DFT results

Ce2S2Te (I4/mmm) / MACE-MPA-0 (machine-learned potential) / volume: 28.5 Å³/atom
Pd8CuAuIn6 (I4/mmm) / DFT-PBEsol / volume: 16.5 Å³/atom
Cs3KAg2As2 (Pm) / PET-MAD-S 1.6+D3(BJ) (machine-learned potential) / volume: 34.1 Å³/atom
Ir4Ni2Pd3 (Immm) / DFT-PBEsol / volume: 13.5 Å³/atom
AgZn5 (I4/mcm) / PET-MAD-S 1.6 (machine-learned potential) / volume: 16.2 Å³/atom
TiSi3O8 (P2/m), +1.5% biaxial strain in the (001) plane / DFT (r2SCAN) / volume: 8.6 Å³/atom
Cs3MnCl5 (I4/mcm) / HISS / volume: 35.8 Å³/atom
BaVSe2H (P4/mmm) / DFT (r2SCAN) (remark: not the ground state) / volume: 21.4 Å³/atom
Ba5Hf4O13 (I4/mmm), +1% uniaxial strain along [001] / CHGNet 0.3.0 (machine-learned potential) / volume: 15.7 Å³/atom
Rb2WClI2Br3 (Fmm2), +1% uniaxial strain along [100] / PET-OMAD-S (machine-learned potential) / volume: 33.1 Å³/atom
MoRu2Al6 (Fmmm) / SevenNet-l3i5 (machine-learned potential) / volume: 14.4 Å³/atom
PdAu4Ag3 (I4/mmm) / DFT-PBEsol / volume: 16.5 Å³/atom
ScPd2Sb (Fm-3m) / DFT (r2SCAN) / volume: 17.7 Å³/atom
Pt3AuZn4 (P4/mmm) / DFT-PBEsol / volume: 14.3 Å³/atom
La2Cd2Ge (Cmcm), +1.5% uniaxial strain along [100] / MACE-MPA-0 (machine-learned potential) / volume: 28.7 Å³/atom
FeB (Cmcm) / DFT-PBEsol / volume: 7.7 Å³/atom; vs measured: FeB (Pnma): volume = 8.23 Å³/atom (300 K, diffraction)
CsNaZnS2 (C2/c), -3% uniaxial strain along [100] / hybrid DFT (HSE06) / volume: 26.5 Å³/atom
Ti6Ga2C (P4/mmm) / DFT (r2SCAN) / volume: 15.1 Å³/atom
NaIn4I5 (R-3m), +2.4% biaxial strain in the (0001) plane / hybrid DFT (HSE06) / volume: 42.5 Å³/atom
C14H8S2 (P21/c) / SevenNet-l3i5+D3(BJ) (machine-learned potential) / volume: 11.3 Å³/atom; vs measured: volume = 11.53 Å³/atom (293 K, diffraction)
C2As2F12N2Te4 (P2_1/c), at 2 GPa / r2SCAN+D3(BJ) / volume: 16.8 Å³/atom
Ga4Al3SbAs6 (R3m) / DFT-PBEsol / volume: 23.7 Å³/atom
bcc palladium / WC / volume: 14.8 Å³/atom; vs measured: Pd (Fm-3m): volume = 14.71 Å³/atom (diffraction)
RuAu2O2F4 (C2/m) / LDA+U / volume: 14.6 Å³/atom